Calculated properties

Q: What does DFT-r2SCAN give for rhombohedral YAlB₂O₆ in R3̄ (remark: doubtful)?
A: The hole effective mass mh* harmonically averaged over directions is 2.515 m_e.

In experiments on unstrained RbMnSb (P4/nmm), the ordered moment is 4.22 μB (powder, for Mn, 9.9 K, neutron diffraction).
Task: estimate the BEEF-vdW result for RbMnSb in P4/nmm (on the lattice of RbMnAs) (remark: doubtful: this method may have relaxed the cell to another structure than the given one).
Answer: DOS within ~0.2 eV of EF 0.416 states/eV per atom and maximum atom-resolved spin moment 3.719 μB

Q: What does r²SCAN+D3(BJ) give for rhombohedral BaIn₂O₄ in R3̄m ([11̄00]–[112̄0] shear strain: +5.4%)?
A: The E_strained − E_unstrained is 2.622 meV atom⁻¹ and the tangential stress is 0.909 GPa.

Q: What does PBEsol+DMFT give for orthorhombic AgFe₂SbTe₄ in Ama2 (remark: not the ground state)?
A: The largest long-lived d-shell local moment in the paramagnetic state is 2.878 μB and the largest instantaneous d-shell magnetic moment is 2.982 μB.

Task: estimate the DFT-HSE06 result for rhombohedral HgIn₄As₄Te in R3m (remark: doubtful: it includes the strain energy of another functional's geometry).
Answer: formation energy from the elements -0.3 eV/atom

Task: estimate the DFT-PBEsol result for orthorhombic Ca₂Mg₂SiGe in Pmc2₁.
Answer: reflectance R at λ = 589 nm 61.34 %, real part of the complex refractive index at 589 nm 4.727, k (589 nm) 4.013, real part of the complex refractive index at 193 nm 0.809 and k (193 nm) 1.856

Task: estimate the OFR2 result for tetragonal Cu₂SiSTe₂ in I4mm (remark: doubtful).
Answer: DOS within ~0.2 eV of EF 0.345 states/eV per atom

Q: What does N12 give for tetragonal Hf₃VFe₄ in P4/mmm?
A: The average volume per atom is 14 Å^3/atom.

Q: What does DFT (LDA) give for monoclinic Ca₂Ti₂SnO₈ in C2/m (+3% [001] uniaxial strain, lateral dimensions fixed)?
A: The hole effective mass mh* harmonically averaged over directions is 2.524 m_e.

Task: estimate the PET-OMat-S (machine-learned potential) result for cubic BiTlF₆ in Fm3̄m (uniaxial [001] strain of +1.2%).
Answer: E_strained − E_unstrained 1.555 meV atom⁻¹ and axial stress under uniaxial loading (tensile positive) 1.828 GPa

Experimentally, CsPbBr3 (orthorhombic, Pnma) has a density of 4.87 g/cm³ (300 K).
Task: estimate the DFT-HSE06 result for rhombohedral CsPbBr₃ (cesium lead bromide) in R3̄c.
Answer: ρ_calc 4.636 g/cm3, average distance from each atom to its closest neighbor 3.146 Å, a 8.449 Å, c 20.16 Å and minimum nearest-neighbour distance for Pb 3.009 Å

Task: estimate the r²SCAN+D3(BJ) result for triclinic C₈H₈OSe₂ in P1̄ (at 0.5 GPa) (remark: doubtful).
Answer: electron effective mass m* 4.49 m_e

Q: What does rVV10 give for orthorhombic C₄H₆N₂S₂Ge in Pmmn?
A: The computed Eg is 3.1 eV.

Task: estimate the DFT-r2SCAN result for SnSc2Se2Te2 in C2 (C2 order).
Answer: ρ_calc 5.181 g/cm3, average distance from each atom to its closest neighbor 2.754 Å, a 8.371 Å, b-axis lattice constant 11.62 Å, c 8.193 Å and angle β between the conventional lattice vectors a and c 90.76 °

Q: What does r²SCAN+D3(BJ) give for trigonal La₂CAt₂ in P3̄m1?
A: The ρ_calc is 7.163 g/cm3, the average distance from each atom to its closest neighbor is 3.010 Å, the a is 4.130 Å, the c is 11.14 Å and the average La-site bond length (3 nearest neighbors) is 2.779 Å.

Q: What does PET-OMat-S (machine-learned potential) give for tetragonal Ni₈Al in I4/mmm?
A: The lowest zone-centre optic mode frequency (negative when imaginary) is 180.3 1/cm.

Q: What does DFT-PBEsol give for rhombohedral Tl₄MnSnF₁₂ in R3̄m (at 4 GPa)?
A: The dilatation ΔV/V is -11.89 %.

Task: estimate the DFT-HSE06 result for monoclinic Cd₂Hg₂Se₃S in Pm (using the Mg₂Hg₂Se₃S cell parameters).
Answer: optical absorption threshold at 10 per micron 2.578 eV, reflectance R at λ = 589 nm 20.31 %, real part of the complex refractive index at 589 nm 2.612, k (589 nm) 0.253, real part of the complex refractive index at 193 nm 2.719 and k (193 nm) 1.796

Q: What does DFT (LDA) give for tetragonal V₅CoSi₂ in P4̄m2 (remark: doubtful: it includes the strain energy of another functional's geometry)?
A: The formation energy from the elements is -0.5 eV/atom.

Task: estimate the DFT-PBEsol result for Pb3CdSeTe3 in Cm (+1% biaxial strain in the (001) plane).
Answer: computed direct band gap 0.810 eV

Task: estimate the DFT-PBEsol result for Lu6O3N2 in C2/m.
Answer: lowest zone-centre optic mode frequency (negative when imaginary) 110.3 1/cm

Task: estimate the DFT (LDA) result for Al4GeSb2Se in I-42m.
Answer: average volume per atom 26 Å^3/atom

Task: estimate the DFT-r2SCAN result for cubic Sc₂GeO₄ in Fd3̄m (at 4 GPa).
Answer: average volume per atom 13 Å^3/atom

Task: estimate the r²SCAN+rVV10 result for tetragonal Ti₈NiCu₃ in P4/mmm.
Answer: DOS within ~0.4 eV of EF 0.671 states/eV per atom